Compound & Space group & Case & measured & Functional & Mean atomic volume [Å³/atom] \\
\hline
CuHf & P4/nmm & - & - & r²SCAN+rVV10 & 16.5 \\
ZnPdF$_6$ & R-3 & - & volume = 12.10 Å³/atom (diffraction) & PET-OMAD-S (machine-learned potential) & 12.3 \\
Sb$_3$AsN$_4$O$_4$ & P1 & - & - & r2SCAN & 18.7 \\
ordered Sc$_{0.5}$In$_{0.25}$Ga$_{0.25}$N & R3m & uniaxially strained by +0.8% along [0001] & - & r2SCAN & 11.3 \\
Cs3KH4 & Cmmm & - & - & PBEsol & 28.5 \\
In$_2$Rh & Fm-3m & - & - & r2SCAN & 21.0 \\
ordered Mg$_{0.75}$Cd$_{0.25}$S & P-43m & uniaxially strained by -2.25% along [001] & - & r2SCAN & 23.2 \\
Al3SbTe2 & Immm & - & - & PET-OMAD-S (machine-learned potential) & 23.6 \\
Zn$_2$MgCu$_3$Ir$_6$ & Cmm2 & - & - & SOGGA & 13.5 \\
Al5As3Sb2 & Imm2 & +2% biaxial strain in the (001) plane & - & SCAN & 25.8 \\
Ga$_2$Ti$_6$BC & C2/m & - & - & PBEsol & 14.1 \\
Pd$_2$Ti & I4/mmm & uniaxially strained by -2% along [001] & - & r2SCAN & 15.1 \\
NbW$_3$ & Cmcm & - & - & PBEsol & 16.1 \\
Al$_6$InP$_7$ & R3m & - & - & PBEsol & 21.1 \\
AgCa & Cmcm & - & volume = 27.22 Å³/atom (diffraction) & AM05 & 26.3 \\
ordered Sn$_{0.25}$Si$_{0.75}$O$_2$ & Immm & - & - & PBEsol & 8.9 \\
CuMgTlS$_2$ & P2/c & at 1.5 GPa & - & r2SCAN & 22.1 \\
SnZnAg$_2$S$_4$ & I-42m & - & - & PET-MAD-S 1.6 (machine-learned potential) & 22.9 \\
Sn4SiGe3 & Cm & +1% uniaxial strain along [001] & - & r2SCAN & 28.5 \\
Zr2SnPtSe4Te4 & Cm & - & - & rVV10 & 28.5 \\
PtAg3 & Pm-3m & at 8 GPa & - & SCAN & 15.6 \\
BiIn$_4$N$_3$ & P-43m & - & - & PBEsol & 19.8 \\
ordered In$_{0.25}$Al$_{0.75}$Sb$_{0.5}$As$_{0.5}$ & Cm & -1.6% (010) biaxial strain & - & r2SCAN & 26.8 \\
Pt$_4$BP & P4/mmm & - & - & r2SCAN & 14.2 \\